{"compound": "rutile-type ZrO₂", "method": "DFT-LDA", "computed lowest direct bandgap [eV]": 3.542, "experiment": "ZrO2 (monoclinic, P21/c): smallest direct gap = 5.3 eV (electron energy loss spectroscopy)"}
{"compound": "ordered In₀.₂₅Ga₀.₇₅N", "space_group": "P3m1", "method": "DFT (PBE)", "computed lowest direct bandgap [eV]": 0.534, "experiment": "In0.25Ga0.75N (alloy, wurtzite, P63mc): band gap = 2.71 eV (film, spectroscopic ellipsometry)"}
{"compound": "fluorite CdF₂", "space_group": "Fm3̄m", "system": "under an applied pressure of 12 GPa", "method": "DFT (PBEsol)", "computed lowest direct bandgap [eV]": 3.527, "experiment": "CdF2 (Fm-3m) at ambient pressure: smallest direct gap = 8.7 eV"}
{"compound": "SnSi₅C₆", "space_group": "R3", "system": "ε_biax = -0.8% in the (0001) plane", "method": "HSE06@PBE", "computed lowest direct bandgap [eV]": 3.454}
{"compound": "NbLiO₃", "space_group": "P4mm", "method": "HSE06 hybrid DFT", "computed lowest direct bandgap [eV]": 4.126, "experiment": "NbLiO3 (R3c): smallest direct gap = 3.8 eV (single crystal, optical absorption)"}
{"compound": "Bi₂PbTe₄", "space_group": "I4̄m2", "system": "under an applied pressure of 1.5 GPa", "method": "r2SCAN meta-GGA", "remark": "doubtful: the gap is so narrow that the bands may be crossed or inverted", "computed lowest direct bandgap [eV]": 0.104}
{"compound": "MoTe₂", "system": "2D sheet, biaxial strain ε∥ = +1%", "method": "HSE06 hybrid DFT", "computed lowest direct bandgap [eV]": 1.641}
{"compound": "ordered WSe₀.₂₅S₁.₇₅", "space_group": "Cm", "method": "PBE+D3(BJ)", "computed lowest direct bandgap [eV]": 1.443}
{"compound": "InSc₃YN₅", "space_group": "Cm", "system": "uniaxial [010] strain of +3.6%", "method": "r2SCAN meta-GGA", "computed lowest direct bandgap [eV]": 1.615}
{"compound": "ZrGe2SiO8", "space_group": "C2/m", "method": "HSE06 hybrid DFT", "computed lowest direct bandgap [eV]": 4.373}
{"compound": "Al₆GaP₇", "space_group": "R3m", "method": "DFT (PBEsol)", "computed lowest direct bandgap [eV]": 2.120}
{"compound": "high-temperature clinoenstatite (MgSiO₃)", "system": "+1% (010) biaxial strain, out-of-plane dimension fixed", "method": "DFT (PBE)", "computed lowest direct bandgap [eV]": 4.601, "experiment": "unstrained MgSiO3 (enstatite, Pbca): band gap = 8.8 eV (300 K, normal-incidence specular reflectance)"}